With r²SCAN, we obtain for hexagonal Nb$_4$C$_2$PS (space group P$\bar{6}$m2, no. 187) a volume per atom of 14 Å³/atom. Calculations on monoclinic Rh$_3$PtGa$_2$ (space group P2/m, no. 10) (+1% (001) biaxial strain) with HSE yield a volume per atom of 14 Å³/atom. Calculations on trigonal InSbTeO$_6$ (space group P312, no. 149) with DFT-LDA (remark: doubtful: it relaxed to a cell whose proportions differ from the given one's by over 8%) yield a volume per atom of 15 Å³/atom. Calculations on hexagonal Sc$_2$Y (space group P6/mmm, no. 191) with MACE-MPA-0 (machine-learned potential) yield a volume per atom of 27 Å³/atom. With r²SCAN+D3(BJ), we obtain for monoclinic ZrSnSe$_4$ (space group P2/m, no. 10) a volume per atom of 26 Å³/atom. As measured, Li2PdAl (F-43m) has a volume of 13.72 Å³/atom (diffraction). With r²SCAN+SOC, we obtain for cubic Li$_2$PdAl (space group F$\bar{4}$3m, no. 216) a volume per atom of 14 Å³/atom. Calculations on tetragonal NaLiCuPS$_4$ (space group I$\bar{4}$, no. 82) with WC (remark: doubtful: it relaxed to a cell whose proportions differ from the given one's by over 8%) yield a volume per atom of 19 Å³/atom. Calculations on rhombohedral CdHg$_3$S$_3$Te (space group R3m, no. 160) with Stillinger-Weber (force field) yield a volume per atom of 27 Å³/atom. With r²SCAN, we obtain for triclinic Cd$_2$Mg$_3$ZnS$_6$ (space group P1, no. 1) a volume per atom of 23 Å³/atom. Calculations on monoclinic Zr$_2$PbGeS$_6$Se$_2$ (space group Cm, no. 8) (under 6 GPa) with rVV10 yield a volume per atom of 21 Å³/atom. With r²SCAN+SOC, we obtain for tetragonal HfZr$_3$Mo$_4$N$_4$ (space group I4mm, no. 107) a volume per atom of 13 Å³/atom. In experiments on W2B (I4/mcm), the volume is 12.26 Å³/atom (diffraction). With PET-OMAD-S (machine-learned potential), we obtain for tetragonal W$_2$B (space group I4/mcm, no. 140) a volume per atom of 12 Å³/atom. With HSE, we obtain for hexagonal CaCdOSe (space group P6$_3$mc, no. 186) a volume per atom of 21 Å³/atom. Calculations on trigonal HfWC (space group P31m, no. 157) with r²SCAN yield a volume per atom of 14 Å³/atom. Calculations on tetragonal Fe$_2$Co (space group I4/mmm, no. 139) (under 16 GPa) with r²SCAN yield a volume per atom of 11 Å³/atom. With r²SCAN+D3(BJ), we obtain for Cu2GeS2Te (space group Cm) a volume per atom of 20 Å³/atom. Calculations on monoclinic KAgO$_2$ (space group C2/c, no. 15) with TM yield a volume per atom of 19 Å³/atom. Experimentally, Na3MoO3F3 (R3) has a volume of 13.31 Å³/atom (diffraction). With PET-OMat-S (machine-learned potential), we obtain for rhombohedral Na$_3$MoO$_3$F$_3$ (space group R3, no. 146) a volume per atom of 14 Å³/atom. With HSE03+SOC, we obtain for orthorhombic Au$_2$AgAl (space group Cmmm, no. 65) a volume per atom of 17 Å³/atom. With r²SCAN+rVV10, we obtain for Hf3Pt3Ge2C (space group I-4m2) a volume per atom of 18 Å³/atom. Calculations on trigonal SrNi$_2$As$_2$ (space group P$\bar{3}$m1, no. 164) with r²SCAN yield a volume per atom of 19 Å³/atom. With GGA-PBEsol, we obtain for Zr4CN3 (space group P2/m) a volume per atom of 12 Å³/atom. With GFN1-xTB (tight binding), we obtain for tetragonal SnSi$_7$ (space group P$\bar{4}$m2, no. 115) a volume per atom of 23 Å³/atom. With r²SCAN+D3(BJ)-ATM+SOC, we obtain for NaLuPoTe (space group R-3m) (2 + 2 superlattice) a volume per atom of 31 Å³/atom.